{"compound": "Ga2TaSbO8", "space_group": "Cmmm", "system": "at 3 GPa", "method": "r2SCAN0", "theoretical lowest direct bandgap [eV]": 4.744}
{"compound": "C2HCl5", "space_group": "Pnma, orthorhombic", "system": "uniaxially strained by +2.4% along [001]", "method": "r2SCAN+D3(BJ)", "theoretical lowest direct bandgap [eV]": 4.882}
{"compound": "LiYRhSb", "space_group": "F-43m, cubic", "method": "AM05", "bulk modulus B_0 [GPa]": 106}
{"compound": "Ag2GeSSe2", "space_group": "Cmc21, orthorhombic", "system": "under biaxial strain of -1.2% in the (001) plane", "method": "DFT (LDA)", "remark": "doubtful: the gap is so narrow that the bands may be crossed or inverted", "theoretical lowest direct bandgap [eV]": 0.305}
{"compound": "CrCo2B4", "space_group": "Immm", "method": "RPA@r2SCAN", "E_form [eV/atom]": -0.3}
{"compound": "Na3CrH6", "space_group": "C2/m, monoclinic", "system": "under biaxial strain of -1% in the (001) plane", "method": "SevenNet-l3i5 (machine-learned potential)", "mean atomic volume [A^3/atom]": 11}
{"compound": "RhNiPt2Al4", "space_group": "Imm2, orthorhombic", "method": "DFT (r2SCAN)", "mean atomic volume [A^3/atom]": 13}
{"compound": "MgCd2Sc6Pb3", "space_group": "C2/m", "method": "WC", "remark": "doubtful: it includes the strain energy of another functional's geometry", "E_form [eV/atom]": -0.4}
{"compound": "TiNi5Cu2", "space_group": "I4/mmm, tetragonal", "system": "under biaxial strain of +1.6% in the (001) plane", "method": "DFT (r2SCAN)", "energy difference ΔE with respect to the unstrained lattice [meV/atom]": 2.238, "mean in-plane stress (negative in compression) [GPa]": 2.229}
{"compound": "Mo2Co5NiAl4", "space_group": "I4/mmm, tetragonal", "method": "WC", "mean density of states in a window of roughly ±0.4 eV centred on E_F [states/eV per atom]": 0.660}
{"compound": "CoPtNi2", "space_group": "P4/mmm, tetragonal", "method": "DFT (PBEsol)", "remark": "without LO-TO splitting", "ω_max(Γ) [cm-1]": 252}
{"compound": "BaSrBi4O12", "space_group": "C2/m", "system": "+1.6% biaxial strain in the (001) plane, other dimensions held", "method": "hybrid DFT (HSE06)", "theoretical E_g [eV]": 2.6}
{"compound": "Ti2PtSiGe", "space_group": "I4/m, tetragonal", "method": "N12", "E_form [eV/atom]": -1.0}
{"compound": "LaCuTiO4", "space_group": "P4/nmm, tetragonal", "system": "under an applied pressure of 9 GPa", "method": "PET-OMAD-S (machine-learned potential)", "remark": "doubtful: it relaxed to a cell whose proportions differ from the given one's by over 8%", "mean atomic volume [A^3/atom]": 12}
{"compound": "In4AlSb4As", "space_group": "R3m, rhombohedral", "method": "DFT (PBEsol)", "mean atomic volume [A^3/atom]": 32}
{"compound": "MnCoIn", "space_group": "I4mm, tetragonal", "method": "DFT (PBEsol)", "E_form [eV/atom]": 0.1}
{"compound": "C20H20AsF6O4S12", "space_group": "P-1, triclinic", "system": "under an applied pressure of 1 GPa", "method": "rVV10", "mean density of states in a window of roughly ±0.4 eV centred on E_F [states/eV per atom]": 0.069}
{"compound": "alpha-bismuth", "system": "under biaxial strain of -1% in the (10-10) plane", "method": "PET-OMAD-S (machine-learned potential)", "mean atomic volume [A^3/atom]": 34, "lab value": "unstrained Bi (R-3m): volume = 35.38 Å³/atom (diffraction)"}
{"compound": "AuAgSn4", "space_group": "P4/mmm, tetragonal", "method": "DFT (PBEsol)", "mean density of states in a window of roughly ±0.4 eV centred on E_F [states/eV per atom]": 0.500, "energy relative to the Imma phase [meV/atom]": 3.21}
{"compound": "TiNb4Mo5", "space_group": "P4/mmm, tetragonal", "method": "DFT (PBEsol)", "mean atomic volume [A^3/atom]": 16}
{"compound": "Nb3TiB2Sn2", "space_group": "P3m1", "method": "HISS", "mean density of states in a window of roughly ±0.2 eV centred on E_F [states/eV per atom]": 0.365}
{"compound": "Sn3Si3C4Ge2", "space_group": "Pmm2", "method": "DFT (r2SCAN)", "mean atomic volume [A^3/atom]": 16}
{"compound": "Fe2PtCu2Ni2", "space_group": "C2/m, monoclinic", "method": "MACE-MPA-0 (machine-learned potential)", "remark": "without LO-TO splitting", "ω_max(Γ) [cm-1]": 229}
{"compound": "cubic double perovskite strontium aluminum niobate", "system": "under biaxial strain of +1.5% in the (111) plane", "method": "HISS", "theoretical E_g [eV]": 5.3}